First-principles data

We ran DFT-HSE06 on Al2SiO2N2 (space group P2/m, No. 10) and found that its theoretical smallest direct gap is 5.37 eV. In the lab, Al2SiO2N2 (beta-sialon, P63/m) shows a band gap of 5.0 eV (ceramic). When CsCrMo2O8 (space group P-3m1, No. 164) is calculated with r2SCAN+U, the theoretical smallest direct gap is 3.09 eV. When Cs2SnI2Cl2 (space group Fmm2, No. 42) is calculated with HSEsol, the theoretical smallest direct gap is 2.07 eV, the bandgap calculated with spin–orbit coupling (SOC) is 1.93 eV, the mass density is 4.05 g/cc and the decomposition energy ΔEd (compound minus competing phases) is -6 meV atom⁻¹. Measurements on Cs2SnI2Cl2 (I4/mmm) find an optical gap of 2.62 eV (powder, diffuse reflectance). We ran DFT-HSE06 on Cs3Au3Sb2 (space group R-3m, No. 166) and found that its theoretical smallest direct gap is 1.84 eV. We ran DFT-HSE06 on Ag2PbWO6 (space group R3) and found that its theoretical smallest direct gap is 1.37 eV. When SrRu2O6 (space group R32, No. 155) is calculated with DFT-r2SCAN, the theoretical smallest direct gap is 0.55 eV. When SrRu2O6 (P-31m) is measured, the band gap is 0.4 eV (single crystal, 10 K, Ru L3 RIXS). When CdSiF6 (space group R-3, No. 148) is calculated with DFT-HSE06, the theoretical smallest direct gap is 7.46 eV. When BeIF (space group C2221, No. 20) is calculated with HSE06+D3, the theoretical smallest direct gap is 5.74 eV and the mass density is 4.22 g/cc. When stibnite antimony trisulfide (space group Pnma, No. 62) is calculated with DFT-HSE06, the theoretical smallest direct gap is 1.96 eV. In the lab, it shows a smallest direct gap of 1.72 eV (single crystal, optical absorption). When RbAgLa2Se4 (space group R3m, No. 160) is calculated with r2SCAN+rVV10, the theoretical smallest direct gap is 2.24 eV. We ran HSEsol on zinc-blende CdTe (space group F-43m) and found that its theoretical smallest direct gap is 1.49 eV, its mass density is 5.84 g/cc and its decomposition energy ΔEd (compound minus competing phases) is -317 meV atom⁻¹. Experiment gives CdTe (F-43m) a band gap of 1.44 eV (cubic, direct) and a density of 5.857 g/cm³ (cubic, 298 K, X-ray cell volume). We ran PBE0 on ferruccite (sodium tetrafluoroborate) and found that its theoretical smallest direct gap is 11.26 eV and its mass density is 2.47 g/cc. As measured, NaBF4 (Cmcm) has a density of 2.47 g/cm³ (293.15 K).